Simulation summary

[PBEsol] Ti2Pt2GePb [R3m]: V/N = 18.8 Å³ per atom
[SCAN] Nb2Ti [P6_3/mmc]: V/N = 17.7 Å³ per atom
[HSE06] Ag2SrBaP2 [P-3m1]: V/N = 24.8 Å³ per atom
[vdW-DF3-opt2] Al6P2AsSb3 [P3m1]: V/N = 25.3 Å³ per atom
[PET-OMAD-S (machine-learned potential)] wurtzite zinc sulfide [P6_3mc], [11-20] axis strained uniaxially by -1.6%: V/N = 19.1 Å³ per atom [experiment: unstrained ZnS (P63mc): volume 19.81 Å³/atom (diffraction)]
[r2SCAN+SOC] Ti3Ta2Ge [R-3m]: V/N = 16.6 Å³ per atom
[r2SCAN+rVV10] copper(III) fluoride [C2/m]: V/N = 11.8 Å³ per atom
[EAM (force field)] CuAg2Co3 [C2/m]: V/N = 13.5 Å³ per atom
[PBEsol] ZnCdAs2P2 [P1]: V/N = 21.1 Å³ per atom
[GAM] YCu4Ag [F-43m]: V/N = 16.2 Å³ per atom
[r2SCAN] Al4P3As [Amm2], biaxially strained by -4.5% in the (010) plane: V/N = 19.8 Å³ per atom
[LDA] AuTa4 [I4/m], biaxially strained by +2% in the (110) plane: V/N = 17.5 Å³ per atom
[N12] Ta2Al [Fmmm]: V/N = 16.8 Å³ per atom
[PBEsol] HfZnCu2S4 [I-42m]: V/N = 19.2 Å³ per atom
[optB88-vdW] Hf2SSeTe2 [P3m1]: V/N = 27.9 Å³ per atom
[r2SCAN+D3(BJ)-ATM] Y3Ir2Pd [P4/mmm]: V/N = 20.2 Å³ per atom
[PET-OMAD-S (machine-learned potential)] AgAuYMg [F-43m]: V/N = 20.1 Å³ per atom
[LDA] Al2GaN3 [P-3m1], at a pressure of 2 GPa: V/N = 8.4 Å³ per atom
[r2SCAN+D3(BJ)-ATM] PdRb2SSe [Imm2]: V/N = 27.5 Å³ per atom
[r2SCAN] rock-salt SnSe [Fm-3m], -4.5% uniaxial strain along [111]: V/N = 26.8 Å³ per atom [experiment: unstrained SnSe (Fm-3m): volume 27.27 Å³/atom (diffraction)]
[HISS] CdMgGe2P3As [P1]: V/N = 22.5 Å³ per atom
[HSE12] Ge4Si3C [Pm], biaxially strained by -2.4% in the (100) plane: V/N = 17.8 Å³ per atom
[r2SCAN+D4] Cs5AuSOSe [P4mm]: V/N = 43.5 Å³ per atom
[MACE-MPA-0 (machine-learned potential)] LiTa3O8 [C2/c]: V/N = 11.9 Å³ per atom [experiment: volume 11.41 Å³/atom (diffraction)]